Within PET-MAD-S 1.6+D3(BJ) (machine-learned potential), LiClF6 (R-3, #148) is found to have a lowest optical phonon at the zone centre (negative if imaginary) of -105.4 cm⁻¹. Within EAM (force field), TiCo7 (P-6m2, #187) is found to have a volume of 12 Å³/atom. Within PBEsol, Ca2LaPt2PdGe3 (Amm2, #38) (lattice parameters set to Ca2LaPt2PdSn3 values) is found to have a mean distance to the nearest neighbour of 2.840 Å. Rh3MnAs4 (Pm, #6) was studied in HSE06, where its density of states within about 0.2 eV of the Fermi level equals 0.356 states/eV per atom, its spin polarisation near the Fermi level equals 6.85 % and its largest spin moment on one atom equals 4.006 μB. La3Pt2CuIn3 (P-62m) (+3% shear strain between [0001] and [1-100]) was studied in SevenNet-l3i5 (machine-learned potential), where its energy relative to the unstrained cell equals 1.523 meV/atom and its shear stress equals 0.674 GPa. W4Ru2CoCu (Amm2, #38) (-1% [001] uniaxial strain) was studied in PBEsol, where its volume equals 14 Å³/atom. Hf2TiCrN4 (Pmm2) (+1.6% biaxial strain in the (100) plane, other dimensions held) was studied in PBEsol, where its density of states within about 0.2 eV of the Fermi level equals 0.396 states/eV per atom, its spin polarisation near the Fermi level equals 0.10 %, its largest spin moment on one atom equals 2.206 μB, its energy relative to the unstrained cell equals 9.515 meV/atom and its mean in-plane stress, positive in tension equals 9.647 GPa. FeGe2F6 (P-1) (-2% biaxial strain in the (001) plane) was studied in optPBE-vdW, where its largest spin moment on one atom equals 3.646 μB. Within PBEsol, BaMoBiO6 (P312) (on the lattice of BaMoSbO6) is found to have a density of states within about 0.2 eV of the Fermi level of 0.336 states/eV per atom. ordered Sn0.5625Si0.4375 (P3m1, #156) (4 GPa) was studied in r2SCAN, where its change in volume equals -6.014 %. Within HSE06, CsSn2Br5 (I4/mcm, #140) (+3% [110] uniaxial strain) is found to have a calculated smallest direct gap of 3.333 eV. When unstrained CsSn2Br5 (I4/mcm) is measured, the band gap is 3.3 eV (powder, diffuse reflectance). Within MACE-MPA-0 (machine-learned potential), NiZn13 (C2/m, #12) (remark: without LO-TO splitting) is found to have a highest zone-center phonon frequency of 206 cm-1. Within r²SCAN+SOC, CaCrF6 (Fm-3m, #225) is found to have a density of states within about 0.2 eV of the Fermi level of 0.924 states/eV per atom, a largest spin moment on one atom of 2.006 μB and a largest orbital moment on one atom, in size of 0.123 μB. Nb10Pb7 (P-31m, #162) was studied in PET-OMat-S (machine-learned potential), where its elastic constant C44 equals 37.71 GPa, its Poisson's ratio (Hill average) equals 0.346, its longitudinal speed of sound in a polycrystal equals 3.604 km/s, its transverse speed of sound in a polycrystal equals 1.749 km/s and its elastic Debye temperature equals 209.6 K. Cr4SiC2P (P-6m2, #187) (lattice parameters set to Nb4SiC2P values) was studied in PBEsol, where its net magnetic moment equals 0.7 μB/atom. Within PBEsol+D3(BJ), AgCd2GaS4 (Pmn21, #31) (-2.4% [001] uniaxial strain) is found to have a mean electron effective mass of 0.14 m_e.